Q: What does DFT-r2SCAN give for praseodymium oxytelluride (Pr2O2Te) [I4/mmm]?
A: The volume is 21.9 Å³ per atom.
Measurements on it find a volume of 21.16 Å³/atom (diffraction).